First-principles data

crystal, space group, measured, method, volume [Å³/atom]
BiAsO4, I41/a, volume = 12.58 Å³/atom (diffraction), HSE06, 12.6
κ-phase CoW4Hf9, -, -, r²SCAN, 19.6